Computed values

| compound | symmetry | case | lab value | method | remark | volume [Å³/atom] |
|---|---|---|---|---|---|---|
| Cd₂HgSeTe₂ | #1 | - | - | r2SCAN | - | 33.1 |
| AgCuTl2S4 | I-42m | - | - | r2SCAN | - | 23.9 |
| AsNY₂ | #123 | external pressure of 5 GPa | - | r²SCAN+rVV10 | - | 19.0 |
| OsP₄Si₄ | #1 | +3% [010] uniaxial strain | - | PBEsol | - | 16.9 |
| Bi₂O₆Sr | #162 | - | volume = 15.77 Å³/atom (diffraction) | PBEsol | - | 16.0 |
| CuTe₂Tl | #122 | biaxial ε∥ = -0.5%, (001) plane | - | PET-MAD-S 1.6 (machine-learned potential) | - | 31.3 |
| ordered Sn₁.₅Si₁.₅Pb | #38 | external pressure of 2 GPa | - | r²SCAN+rVV10+SOC | - | 28.8 |
| AgAuCaGe₂ | #119 | - | - | SG4 | - | 19.8 |
| BaO₆SnW | #149 | - | - | r2SCAN | - | 15.8 |
| NaTlS5 | Cm | - | - | r2SCAN | - | 25.3 |
| seleninyl fluoride | #1 | external pressure of 3 GPa | SeOF2 (Pca21) at ambient pressure: volume = 16.44 Å³/atom (diffraction) | optB88-vdW | - | 14.0 |
| SrCd2TeO6 | R-3 | - | - | optPBE-vdW | - | 14.5 |
| AuCu₂S₄Sb | #121 | -1% [001] uniaxial strain | - | HSEsol | - | 20.1 |
| Pb2GeSi7 | R3m | - | - | r2SCAN | - | 23.9 |
| 3R-NbS2 | R3m | - | - | optB88-vdW | - | 19.9 |
| InMg₂ | #189 | - | - | PET-MAD-S 1.6 (machine-learned potential) | doubtful: it relaxed to a cell whose proportions differ from the given one's by over 8% | 22.3 |
| BeZn3Se4 | Pm | - | - | PBEsol | - | 20.9 |
| Ag2CS3 | P21/m | - | - | HSE06+D3(BJ) | - | 19.5 |
| AgCd₂GaTe₄ | #31 | - | - | HSE06 | - | 33.1 |
| Cr₄NbTi | #216 | - | - | MACE-MPA-0 (machine-learned potential) | - | 13.8 |
| CoPdPt₂ | #123 | - | - | PET-OMat-S (machine-learned potential) | - | 14.4 |
| Cs₂H₄Mg | #139 | biaxial ε∥ = -1.2%, (100) plane | unstrained Cs2H4Mg (Pnma): volume = 23.59 Å³/atom (diffraction) | PBEsol | - | 18.4 |
| calcium hafnate | #161 | - | - | r2SCAN | - | 13.0 |
| diiron carbide | #140 | - | - | HSE06 | doubtful | 9.4 |
| AlCNSi | #156 | external pressure of 8 GPa | - | PBEsol | - | 10.1 |
| AlGa₂N₂P | #8 | - | - | HSE06 | - | 13.6 |
| Ba3Sc2Cu2O5S2 | I4/mmm | -1.5% uniaxial strain along [001] | - | PBEsol | - | 16.0 |
| AuNi₂Sn₂ | #156 | external pressure of 6 GPa | - | r2SCAN | - | 16.2 |
| AuS₂Sc | #160 | - | - | vdW-DF3-opt1 | - | 20.1 |
| AlMnV | #107 | - | - | optB88-vdW | - | 12.8 |
| alpha-beryllium oxide | - | external pressure of 6 GPa | BeO (P63mc) at ambient pressure: volume = 6.90 Å³/atom (diffraction) | Tersoff (force field) | - | 7.2 |
| RbLiZnF6 | P312 | - | - | PET-OMAD-S (machine-learned potential) | - | 15.6 |